In experiments on Ga2O3 (C2/m), the band gap is 4.8 eV (β, 298 K). Within HSE06 hybrid DFT, monoclinic Ga2O3 (on the r2SCAN structure) is found to have a calculated energy band gap of 4.17 eV.
In experiments on Pb2Nb2O3(SeO3)4 (monoclinic), the band gap is 3.15 eV. Within G₀W₀@r2SCAN, plus r2SCAN's shift by spin-orbit coupling, Pb2Nb2O3(SeO3)4 in C2/c (on the r2SCAN structure) is found to have a calculated energy band gap of 4.59 eV.
NaMgF3 in Pnma was studied in revTPSS, where its calculated energy band gap equals 7.10 eV.
Na2Te in Fm-3m (on the r2SCAN+rVV10 structure) was studied in CAM-B3LYP, where its calculated energy band gap equals 5.49 eV.
Measurements on Ba3V2O8 (R-3m) find an optical gap of 4.0 eV (rhombohedral, fundamental absorption boundary, optical absorption). gurimite (Ba3V2O8) (on the r2SCAN structure) was studied in an optimally tuned hybrid with spin-orbit coupling, where its calculated energy band gap equals 6.10 eV.
In experiments on Sb2Te3 (R-3m), the band gap is 0.3 eV (rhombohedral). Within HSEsol, α-Sb2Te3 is found to have a calculated energy band gap of 0.34 eV.
spinel CdIn2O4 in Fd-3m (on the r2SCAN structure) was studied in evGW0, where its calculated energy band gap equals 2.89 eV.
In experiments on K3Cu3Th2S7 (Cmcm), the optical gap is 2.49 eV (at an unstated temperature, by optical spectroscopy). Within r2SCANh, K3Cu3Th2S7 in Cmcm is found to have a calculated energy band gap of 2.28 eV.
TiCl4 in P21/c was studied in HSE06+D3, where its calculated energy band gap equals 4.72 eV.
cubic CsPbCl3 was studied in HSE06 hybrid DFT, where its calculated energy band gap equals 2.86 eV.
Measurements on BaAg2SnS4 (I222) find a band gap of 1.77 eV (orthorhombic, single crystal). BaAg2SnS4 in I222 (on the r2SCAN structure) was studied in PBEsol-1/2, where its calculated energy band gap equals 1.51 eV.
Experimentally, Sc2O3 (Ia-3) has a band gap of 6.0 eV (approximate). cubic Sc2O3 in Ia-3 (on the r2SCAN structure) was studied in QSGW, where its calculated energy band gap equals 7.90 eV.